At the r2SCAN level, gadolinium nickel copper silicide (GdNiCuSi2) in No. 119 shows an average volume of gadolinium atoms by Bader partitioning of 16.4 Å³, an average volume of nickel atoms by Bader partitioning of 14.1 Å³, an average volume of copper atoms by Bader partitioning of 13.6 Å³ and an average volume of silicon atoms by Bader partitioning of 16.4 Å³.
At the r²SCAN + spin-orbit coupling level, kagome Fe3Sn2 in No. 166 shows a MCA constant of -0.69 MJ/m³, a MCA energy of -0.12 meV per magnetic atom and a net spin magnetization of 1.04 T. In experiments on it, the net moment is 1.18 μB/atom (roughly, at 5 K).
At the r2SCAN level, NbRh intermetallic in No. 51 shows an average volume of niobium atoms by Bader partitioning of 13.6 Å³ and an average volume of rhodium atoms by Bader partitioning of 17.9 Å³.
At the r²SCAN+U+rVV10 level, potassium nickel chloride (K6NiCl8) in No. 225 shows an asymptotic Curie temperature of -0.83 K.
At the HSE06 level, sodium cadmium manganese bromide (Na2CdMnBr6) in No. 146 shows a calculated bandgap of 3.49 eV.
According to r²SCAN+rVV10, La4N2SeS2 in No. 12 has a nearest-neighbour bond length d(La–N) of 2.21 Å, a nearest-neighbour bond length d(La–Se) of 3.00 Å and a nearest-neighbour bond length d(La–S) of 3.07 Å.
According to r²SCAN+rVV10, C6H6Br2O3 in No. 15 has a m*_h,b of 1.1 mₑ and an effective mass of holes in the c direction of 12 mₑ.
At the r2SCAN level, hafnium germanide (HfGe) in No. 63 shows a n(Hf 5d) per atom summed over filled states of 3.2, an occupied Hf 5d band centre relative to E_F of -2.81 eV, a n(Ge 4s) per atom summed over filled states of 1.2, an occupied Ge 4s band centre relative to E_F of -9.90 eV, a n(Ge 4p) per atom summed over filled states of 2.9 and an occupied Ge 4p band centre relative to E_F of -4.09 eV.
At the r2SCAN level, fluorite-type AuIn2 shows a free-carrier plasma energy without interband screening of 7.55 eV, a lowest plasmon frequency of 10.09 eV, a plasmonic quality factor −ε_1/ε_2 at 633 nm of 0.08, an α_s (opaque sample) of 24 %, a visible light transmittance of a 10 nm film of 11 % and a ⟨ε_2^inter⟩ (800–2500 nm) of 30.
According to r²SCAN shifted to the HSE06 gap + spin-orbit coupling, ordered Cs0.5K0.5I in No. 166 has a RI at 589 nm (polarization ⊥ c) of 1.75 and a refractive index n_c at 589 nm of 1.76.
At the r2SCAN level, Ti3Ir2Pd intermetallic in No. 123 shows a mean atoms-in-molecules (AIM) charge on Ti of 1.45 e, a mean atoms-in-molecules (AIM) charge on Ir of -1.58 e and a mean atoms-in-molecules (AIM) charge on Pd of -1.18 e.
At the r2SCAN level, CsPuF5 in C2/c shows a volume of 26.7 Å³ per atom.